Simulation summary

Task: estimate the MACE-MPA-0 (machine-learned potential) result for MoW₂Si₆ (space group Fmmm, No. 69) (remark: without LO-TO splitting).
Answer: top zone-centre optical mode 397 cm⁻¹

Q: What does GGA-PBEsol give for Zn₃SeTe₂ (space group P3m1, No. 156) (remark: without LO-TO splitting)?
A: The top zone-centre optical mode is 217 cm⁻¹.

Q: What does PET-OMAD-S (machine-learned potential) give for SnSi₂Ge₃ (space group I4̄m2, No. 119) (remark: without LO-TO splitting)?
A: The top zone-centre optical mode is 376 cm⁻¹.

Task: estimate the GGA-PBEsol result for CaInAlO4 (space group R3m) (remark: without LO-TO splitting).
Answer: top zone-centre optical mode 705 cm⁻¹

Q: What does MACE-MPA-0 (machine-learned potential) give for Al₂In₃P₃As₂ (space group R3m, No. 160) (remark: without LO-TO splitting)?
A: The top zone-centre optical mode is 409 cm⁻¹.

Q: What does GGA-PBEsol give for SrLa (space group P-6m2) (remark: without LO-TO splitting)?
A: The top zone-centre optical mode is 108 cm⁻¹.

Q: What does MACE-MPA-0 (machine-learned potential) give for Sc3AlIn2N6 (space group C2/m) (remark: without LO-TO splitting)?
A: The top zone-centre optical mode is 558 cm⁻¹.

Q: What does PET-OMAD-S (machine-learned potential) give for Ca₂SbCl (space group P3m1, No. 156) (remark: without LO-TO splitting)?
A: The top zone-centre optical mode is 238 cm⁻¹.

Task: estimate the MACE-MPA-0+D3(BJ) (machine-learned potential) result for In₈Te₂Se₅S (space group Pm, No. 6) (remark: without LO-TO splitting).
Answer: top zone-centre optical mode 268 cm⁻¹

Q: What does MEAM (force field) give for CoFe₂Mn (space group P3m1, No. 156) (remark: without LO-TO splitting)?
A: The top zone-centre optical mode is 276 cm⁻¹.

Task: estimate the GGA-PBE result for HfNF (space group Pmn2₁, No. 31) (remark: without LO-TO splitting).
Answer: top zone-centre optical mode 860 cm⁻¹

Q: What does PET-OMat-S (machine-learned potential) give for Ti₄CS (space group I4̄m2, No. 119) (remark: without LO-TO splitting)?
A: The top zone-centre optical mode is 663 cm⁻¹.

Task: estimate the PET-OMAD-S (machine-learned potential) result for AlSc₅N₆ (space group C2/m, No. 12) (remark: without LO-TO splitting).
Answer: top zone-centre optical mode 680 cm⁻¹

Q: What does PET-MAD-S 1.6 (machine-learned potential) give for Pt₂SSe₂Te (space group Cm, No. 8) (remark: without LO-TO splitting)?
A: The top zone-centre optical mode is 281 cm⁻¹.

Q: What does MACE-MPA-0 (machine-learned potential) give for Cu₄Ni (space group R3̄m, No. 166) (remark: without LO-TO splitting)?
A: The top zone-centre optical mode is 247 cm⁻¹.

Q: What does PET-OMAD-S+D3(BJ) (machine-learned potential) give for Bi₂Sb₄Te₉ (space group C2/m, No. 12) (remark: without LO-TO splitting)?
A: The top zone-centre optical mode is 157 cm⁻¹.

Task: estimate the GGA-PBEsol result for In₂MgSb (space group Cm, No. 8) (remark: without LO-TO splitting).
Answer: top zone-centre optical mode 232 cm⁻¹

Q: What does MACE-MPA-0 (machine-learned potential) give for AuNi₂ (space group C2/m, No. 12) (remark: without LO-TO splitting)?
A: The top zone-centre optical mode is 234 cm⁻¹.

Q: What does GGA-PBEsol give for Cu₃InO₂ (space group R3̄m, No. 166) (remark: without LO-TO splitting)?
A: The top zone-centre optical mode is 610 cm⁻¹.

Q: What does MACE-MPA-0 (machine-learned potential) give for TiMnGa2 (space group Pmmm) (remark: without LO-TO splitting)?
A: The top zone-centre optical mode is 256 cm⁻¹.

Task: estimate the PET-OMat-S (machine-learned potential) result for BaZrPI (space group R3m) (remark: without LO-TO splitting).
Answer: top zone-centre optical mode 306 cm⁻¹

Task: estimate the GGA-PBEsol result for AgGaO2 (space group P3m1) (remark: without LO-TO splitting).
Answer: top zone-centre optical mode 718 cm⁻¹
Measurements on AgGaO2 (3-layer polytype, R-3m) find a highest zone-centre phonon of 674 cm⁻¹ (powder, Raman).

Task: estimate the MACE-MPA-0 (machine-learned potential) result for AgW₄ (space group I4/mmm, No. 139) (remark: without LO-TO splitting).
Answer: top zone-centre optical mode 159 cm⁻¹

Q: What does EAM (force field) give for NiAg2Al5 (space group Pmm2) (remark: doubtful: it relaxed to a cell whose proportions differ from the given one's by over 8%; without LO-TO splitting)?
A: The top zone-centre optical mode is 281 cm⁻¹.

Q: What does MACE-MPA-0+D3(BJ) (machine-learned potential) give for Hf₂SSe₃ (space group Pm, No. 6) (remark: without LO-TO splitting)?
A: The top zone-centre optical mode is 293 cm⁻¹.

Task: estimate the PET-OMat-S (machine-learned potential) result for ZnHgCdS₃ (space group Cm, No. 8) (remark: without LO-TO splitting).
Answer: top zone-centre optical mode 294 cm⁻¹

Task: estimate the GGA-PBEsol result for WGeSi (space group I4mm, No. 107) (remark: without LO-TO splitting).
Answer: top zone-centre optical mode 369 cm⁻¹

Q: What does EAM (force field) give for AuCuAl4 (space group I422) (remark: without LO-TO splitting)?
A: The top zone-centre optical mode is 260 cm⁻¹.

Q: What does PET-MAD-S 1.6 (machine-learned potential) give for NbMoN2 (space group P-6m2) (remark: without LO-TO splitting)?
A: The top zone-centre optical mode is 713 cm⁻¹.

Q: What does MACE-MPA-0 (machine-learned potential) give for Ni2CuSn (space group Ama2) (remark: without LO-TO splitting)?
A: The top zone-centre optical mode is 226 cm⁻¹.

Task: estimate the PET-MAD-S 1.6 (machine-learned potential) result for AlInPSb (space group P3m1, No. 156) (remark: without LO-TO splitting).
Answer: top zone-centre optical mode 338 cm⁻¹

Q: What does MACE-MPA-0 (machine-learned potential) give for FeMnTe₂ (space group P3̄m1, No. 164) (remark: without LO-TO splitting)?
A: The top zone-centre optical mode is 159 cm⁻¹.